Computed values

AM05 run on MgCdAl2Ga2O8 (No. 44) finished: calculated band gap = 2.79 eV
PBE run on CsCNS (Pnma) finished: calculated band gap = 4.26 eV
HSE06 run on SnBiSbTe4 (No. 160), 2D sheet, 1 layer thick finished: calculated band gap = 0.91 eV
HSE06 run on NaLi2S3 (Amm2) finished: calculated band gap = 1.24 eV
PBE run on Hf2SnSiO8 (No. 119) finished: calculated band gap = 3.37 eV
PBEsol run on luzonite AlGa3As4 finished: calculated band gap = 0.75 eV [lab value: Ga0.75Al0.25As (alloy, F-43m): band gap 1.81 eV (film, 300 K, direct, reflectivity)]
PBEsol run on ScGaAlN3 (No. 107) finished: calculated band gap = 0.76 eV
PBEsol run on Si-I finished: calculated band gap = 0.47 eV [lab value: band gap 1.1 eV (diamond structure, 0 K)]
HSE06@PBE run on 3R-MoSe2, 2D sheet, 3-layer slab finished: calculated band gap = 1.38 eV [lab value: MoSe2 (3-layer polytype, R3m): optical gap 1.4 eV (nanostructure, 2 layers, 4 K, photoluminescence)]
HSE06 run on InAl2As3 (P3m1) finished: calculated band gap = 1.68 eV
PBE run on 1T-PtSe2 (No. 164), 2D sheet, 2-layer slab finished: calculated band gap = 0.21 eV [lab value: PtSe2 (1T trilayer, P-3m1): band gap 0.0 eV (few layers, film, 3 layers, 20 K, scanning tunneling spectroscopy)]
HSE06@PBE run on LiBeAs (P4/nmm), (100) surface, 7.5 Å film finished: calculated band gap = 1.96 eV
PBEsol run on In6Se3Te2S, 2D sheet finished: calculated band gap = 1.60 eV
PBE0@PBE run on MgCdTe2 (No. 156) finished: calculated band gap = 2.80 eV
LDA run on TaW2Mo(010) (No. 35), t_film = 9.0 Å finished: calculated band gap = 0.00 eV
HSE06 run on Ge2STe (Cm) finished: calculated band gap = 0.74 eV
PBE run on TiGe2O6(001) (No. 5), t_film = 11.6 Å finished: calculated band gap = 3.52 eV
PBE run on HfNb3S8, sheet finished: calculated band gap = 0.00 eV
PBE0@PBE run on Ba2SrSn3O9 (No. 164) finished: calculated band gap = 2.91 eV
PBE+D3(BJ) run on ZrTe2 (No. 164), 2D sheet, 4-layer slab finished: calculated band gap = 0.00 eV
B3LYP run on cubic antiperovskite Ca3GeO (No. 221) finished: calculated band gap = 0.95 eV [lab value: Ca3GeO (Imma): band gap 0.8 eV (powder, diffuse reflectance)]
HSE06@PBE run on wurtzite ZnS(10-10), t_film = 13.1 Å finished: calculated band gap = 3.48 eV [lab value: bulk ZnS (2H, P63mc): band gap 3.91 eV (2 K, gap at Gamma)]
HSE06 run on Sn3PbS2Se2, 2D sheet finished: calculated band gap = 1.69 eV
HSE06@PBE run on Bi3Sb3Se2STe6, 2D sheet (remark: doubtful: the step to a band edge, which was taken from another method's bands, may not hold here) finished: calculated band gap = 1.30 eV